Simulation summary

| formula | space group | system | theory | remark | computed bandgap energy [eV] | measured |
|---|---|---|---|---|---|---|
| orthorhombic AgCd2GaTe4 | #31 | - | HSE06 | - | 1.42 | - |
| tetragonal Sc2InN3 | #139 | - | PBEsol | - | 0.44 | - |
| tetragonal AgPd | #141 | - | HSE06 | - | 0.00 | - |
| orthorhombic BaPdAs2 | #63 | - | PBEsol+DMFT | - | 0.00 | - |
| TaAgCo4 | F-43m | on the lattice of TaRhCo4 | optB86b-vdW | - | 0.00 | - |
| cubic MgPtCu4 | #216 | - | MS1 | - | 0.00 | - |
| tetragonal ordered CsNaSe0.5Te0.5 | #99 | - | TASK | - | 4.46 | - |
| LuNbO4 | Cmcm | - | HSE06 | - | 5.84 | - |
| SrLaAgSe3 | Cmcm | - | HSE12+SOC | - | 2.50 | - |
| tetragonal RuO4 (ruthenium tetraoxide) | #121 | P = 3 GPa | LDA | - | 1.88 | - |
| tetragonal BaPt2Zn2 | #139 | - | WC | - | 0.00 | - |
| NbV5 | P-3m1 | - | BEEF-vdW | - | 0.00 | - |
| InSbSSe2 | P3m1 | - | GW (G₀W₀@r2SCAN) | - | 0.84 | - |
| Sn2PtS3Se3 | Cm | +1% biaxial strain in the (001) plane | LDA | doubtful: it relaxed to a cell whose proportions differ from the given one's by over 8% | 0.00 | - |
| SrTeO4 | P2/c | - | r2SCAN | - | 2.59 | - |
| tetragonal SrMg2AuGa | #107 | - | M06-SX | - | 0.00 | - |
| tetragonal ScTiAg4 | #123 | - | HSE06 | - | 0.00 | - |
| CuTaN2 | P4/mmm | - | TPSS | - | 0.00 | CuTaN2 (delafossite, R-3m): band gap = 1.5 eV (powder, diffuse reflectance) |
| HgZn4Se2Te3 | R3m | +2.4% uniaxial strain along [11-20], other dimensions held | TM | - | 0.00 | - |
| NaCl-type sodium bromide | - | - | PBEsol | - | 4.07 | band gap = 7.4 eV |
| monoclinic ordered Hf0.5Zr0.5SnO4 | #5 | - | HSE06 | - | 5.01 | - |
| Ta2Mo2CN3 | Pm | - | HSE06 | - | 0.00 | - |
| hexagonal ordered Ti0.75Zr0.25C | #187 | using the Hf3ZrC4 cell parameters | HSE06 | - | 0.00 | - |
| tetragonal HfTa2W3C6 | #99 | - | HSE03+SOC | - | 0.00 | - |
| NaGeSb | P3m1 | - | HSE06 | - | 0.33 | - |
| orthorhombic FeNiSi8 | #65 | - | PBEsol | - | 0.00 | - |
| rhombohedral Ba2AgAs | #166 | - | DD-RSH-CAM | - | 1.17 | - |
| tetragonal InGe | #123 | - | HISS | - | 0.00 | - |
| r-boron nitride | #160 | P = 1.5 GPa | HSE06 | - | 5.30 | BN (3-layer polytype, R3m) at ambient pressure: optical gap = 5.95 eV (8 K, micro-photoluminescence) |
| AlIn3P3Sb | Pm | +2.4% uniaxial strain along [100] | HSE06 | - | 0.73 | - |
| rhombohedral ordered In0.25Ga0.75P0.75As0.25 | #160 | -1% equibiaxial strain in (0001) | evGW@r2SCAN | - | 1.42 | - |
| tetragonal ordered GaP0.5As0.25Sb0.25 | #121 | - | r2SCAN+rVV10 | - | 1.00 | - |